Calculated properties

| Crystal | Space group | Case | measured | Method | Remark | High-frequency relative permittivity |
|---|---|---|---|---|---|---|
| Bi2O2Se | I4/mmm, No. 139 | with r2SCAN cell and atomic positions | electronic permittivity = 13.3 (single crystal, in the basal plane, infrared reflectivity fit) | r2SCAN with independent particles and HSE06's gap | - | 10.2 |
| calcite (CCaO3) | - | - | electronic permittivity = 2.683 (calcite, in the basal plane, extrapolated from visible refractive index, refractive index dispersion) | PBE0 | - | 2.52 |
| Ag6Mo10O33 | P-1, No. 2 | - | - | r2SCAN | - | 5.00 |
| monazite NdO4P | - | - | - | HSEsol | - | 3.22 |
| BeAl2O4 | Pnma | - | - | PBE+D3 | - | 3.16 |
| Ca2Ta2O7 | C2 | on the r2SCAN+rVV10 structure | - | r2SCAN | - | 4.31 |
| 1T-ZrS2 | P-3m1 | - | electronic permittivity = 9.23 (in the basal plane, infrared reflectivity) | revPBE+D3 | - | 10.7 |
| CdI2-type Br2Co | - | lattice parameters and atomic positions from r2SCAN+rVV10 | - | HSE06 | on the structure from r²SCAN+rVV10 | 4.09 |
| anglesite (O4PbS) | Pnma, No. 62 | - | - | r2SCAN0 | - | 3.26 |
| CaSnSiO5 | C2/c | - | - | revPBE+D3 | - | 3.46 |
| chalcopyrite CdSnP2 | I-42d | on the r2SCAN+rVV10 structure | electronic permittivity = 10 (chalcopyrite, 300 K, unpolarized, infrared) | PBEsol | on the structure from r²SCAN+rVV10 | 13.2 |
| Y3Fe5O12 | Ia-3d | on the r2SCAN+U structure | electronic permittivity = 5 (garnet, approximate value) | r2SCAN+U with independent particles and r2SCAN+U's gap | - | 4.85 |
| cubic perovskite F3MnRb | - | - | electronic permittivity = 2.09 (single crystal, infrared reflectivity at room temperature) | revPBE+D3 | - | 2.58 |
| K2Mo2O7 | P-1 | on the r2SCAN+rVV10 structure | - | r2SCAN | - | 3.25 |
| Ba2Ge2O8Ti | Cmm2, No. 35 | - | - | BLYP | - | 3.38 |
| β-CrK2O4 | - | - | - | r2SCAN0 | - | 2.57 |